How well do first-principles methods describe CHO (P-1)?

Volume. Calculations give 8.95 Å³/atom with r2SCAN+rVV10. In the lab it is 9.64 Å³/atom (160 K, diffraction).